Calculated properties

crystal; space group; case; experiment; method; remark; result
YCuAl2; C2/m; La substituting for Y (20-fold site), 1 in 9; -; r2SCAN; -; "lattice constant a 9.463 Å; lattice constant b 5.464 Å; lattice constant c 8.968 Å; mean distance from the doped site to its 20 nearest neighbours 3.374 Å; change in volume per atom 1.037 %"
Al₆C₃N₂; R3̄m, no. 166; substitutional Mn on the Al site (next to 1 C and 3 N), 1 of 24 replaced; -; r2SCAN; -; "lattice constant a 3.267 Å; lattice constant c 40.25 Å; mean distance from the doped site to its 4 nearest neighbours 2.084 Å; change in volume per atom 0.658 %"
strontium molybdenum fluoride SrMoF₆; R3̄, no. 148; substitutional O on the F site, x_O = 16.7%; -; PBEsol; -; "lattice constant a 6.124 Å; lattice constant c 14.99 Å; mean distance from the doped site to its nearest neighbour 1.698 Å; change in volume per atom -1.264 %"
scandium zinc aluminum germanide Sc₃ZnAl₃Ge₂; P31m, no. 157; substitutional Ga on the Ge site, 1 of 6 replaced; -; r2SCAN; -; "lattice constant a 6.796 Å; lattice constant c 3.958 Å; mean distance from the doped site to its 9 nearest neighbours 2.774 Å; change in volume per atom 0.223 %"
RuAgBi2O6; R3; -; -; r2SCAN; -; "lattice constant a 5.843 Å; lattice constant c 14.18 Å"
Mg4Ag3In; P4/mmm; Tl substituting for In, 1 in 4; -; r2SCAN; -; "lattice constant a 4.672 Å; lattice constant c 7.001 Å; mean distance from the doped site to its 14 nearest neighbours 3.161 Å; change in volume per atom 0.275 %"
WSiC₂; R3m, no. 160; -; -; r2SCAN; -; "lattice constant a 3.111 Å; lattice constant c 66.21 Å"
TaWS₂Te₂; P3m1, no. 156; substitutional Sb on the Te site (site 2 of 4), 1 of 12 replaced; -; r2SCAN+D3(BJ); -; "lattice constant a 3.337 Å; lattice constant c 26.92 Å; mean distance from the doped site to its 3 nearest neighbours 2.962 Å; change in volume per atom -1.603 %"
Ta2AlC MAX phase; P63/mmc; N substituting for C, 1 in 8; -; r2SCAN; -; "lattice constant a 3.069 Å; lattice constant c 13.94 Å; mean distance from the doped site to its 6 nearest neighbours 2.178 Å; change in volume per atom -0.329 %"
SrMgPdGe2; I-4m2; Cd substituting for Pd, 1 in 5; -; r2SCAN; -; "lattice constant a 4.348 Å; lattice constant c 11.24 Å; mean distance from the doped site to its 4 nearest neighbours 2.778 Å; change in volume per atom 2.161 %"
21R-SiC; -; -; a = 3.073, c = 52.78 Å (21R); r2SCAN; -; "lattice constant a 3.078 Å; lattice constant c 52.85 Å"
magnesium silver zinc selenide MgAgZn₂Se₄; I4̄2m, no. 121; substitutional Au on the Zn site, 1 of 8 replaced; -; r2SCAN; -; "lattice constant a 5.746 Å; lattice constant c 11.93 Å; mean distance from the doped site to its 4 nearest neighbours 2.531 Å; change in volume per atom 0.905 %"
CdZnGeO₄; I2₁2₁2₁, no. 24; -; -; r2SCAN; -; "lattice constant a 6.918 Å; lattice constant b 7.024 Å; lattice constant c 7.586 Å"
D019 Fe₃Ga; -; -; -; PBEsol; -; "lattice constant a 5.093 Å; lattice constant c 4.110 Å"
chalcopyrite CuGaS₂; -; substitutional Pt on the Ga site, 1 of 8 replaced; -; r2SCAN; -; "lattice constant a 5.315 Å; lattice constant c 10.54 Å; mean distance from the doped site to its 4 nearest neighbours 2.342 Å; change in volume per atom 0.122 %"
calcium platinum antimonide CaPt₅Sb; P1̄, no. 2; substitutional In on the Sb site, 1 of 6 replaced; -; PBEsol; doubtful: the cells may differ in a second way, such as a distortion that only some of them made, so their differences needn't come from the stated change; "lattice constant a 5.334 Å; lattice constant b 5.281 Å; lattice constant c 10.68 Å"
rubidium thallium iodide RbTl₃I₄; Cmmm, no. 65; -; -; PBEsol; -; "lattice constant a 9.891 Å; lattice constant b 13.97 Å; lattice constant c 4.936 Å"
silver indium titanium selenide Ag₃InTiSe₄; P4̄3m, no. 215; -; -; r2SCAN; -; lattice constant a 6.340 Å
ScSbTe; I4/mmm, no. 139; -; -; r2SCAN; -; "lattice constant a 4.149 Å; lattice constant c 17.95 Å"
BaNiO3; P63mc; -; a = 5.631, c = 4.808 Å (diffraction); PBEsol; -; "lattice constant a 5.587 Å; lattice constant c 4.792 Å"
intermetallic Ti₄CuZn; P4/mmm, no. 123; -; -; r2SCAN; -; "lattice constant a 2.950 Å; lattice constant c 10.78 Å; density 5.670 g/cm³; mean distance to the nearest neighbour 2.723 Å; shortest distance between two atoms 2.692 Å"
barium magnesium tin antimonide Ba₂Mg₄Sn₃Sb; P4̄m2, no. 115; -; -; r2SCAN; -; "lattice constant a 4.981 Å; lattice constant c 11.88 Å"
intermetallic Ni₄Al; Imma, no. 74; -; -; PBEsol; -; "lattice constant a 3.793 Å; lattice constant b 4.855 Å; lattice constant c 11.86 Å; density 7.960 g/cm³; mean distance to the nearest neighbour 2.349 Å; shortest distance between two atoms 2.275 Å"
PbMgAsO4F; C2/c; -; -; HSE06; -; "lattice constant a 6.938 Å; lattice constant b 9.266 Å; lattice constant c 7.273 Å; density 6.025 g/cm³; mean distance to the nearest neighbour 1.851 Å; β of the conventional cell 113.3 °"
MgMnSn; P4/nmm; Pb substituting for Sn, 1 in 8; -; r2SCAN; -; "lattice constant a 4.313 Å; lattice constant c 6.875 Å; mean distance from the doped site to its 9 nearest neighbours 2.975 Å; change in volume per atom 0.567 %"
orthorhombic perovskite YInO₃; -; substitutional Ga on the In site, x_Ga = 12.5%; -; HSE06; -; "lattice constant a 5.756 Å; lattice constant b 8.072 Å; lattice constant c 5.441 Å; mean distance from the doped site to its 6 nearest neighbours 2.034 Å; change in volume per atom -1.857 %"
intermetallic Au₅Cu; P6̄2m, no. 189; -; -; r2SCAN; -; "lattice constant a 4.957 Å; lattice constant c 4.710 Å"
L12 TaCo₃; -; substitutional Sb on the Co site, 1 of 24 replaced; -; r2SCAN; -; "lattice constant a 3.633 Å; mean distance from the doped site to its 12 nearest neighbours 2.649 Å; change in volume per atom 2.735 %"
intermetallic Mg₄PdAg₂; R3̄m, no. 166; -; -; r2SCAN; -; "lattice constant a 4.572 Å; lattice constant c 22.18 Å"
intermetallic YbPdCu₄; F4̄3m, no. 216; -; a = 7.04 Å (polycrystal, X-ray powder diffraction); r2SCAN; -; lattice constant a 6.990 Å
HfWAg; P4/nmm; -; -; r2SCAN; -; "lattice constant a 3.304 Å; lattice constant c 9.824 Å; density 14.56 g/cm³; mean distance to the nearest neighbour 2.820 Å; mean distance from Hf to its 14 nearest neighbours 3.053 Å"
magnesium gallium aluminum oxide MgGaAlO₄; C2/m, no. 12; substitutional Sn on the Ga site, 1 of 6 replaced; -; r2SCAN; -; "lattice constant a 9.424 Å; lattice constant b 2.855 Å; lattice constant c 9.626 Å; mean distance from the doped site to its 6 nearest neighbours 2.155 Å; change in volume per atom 3.340 %"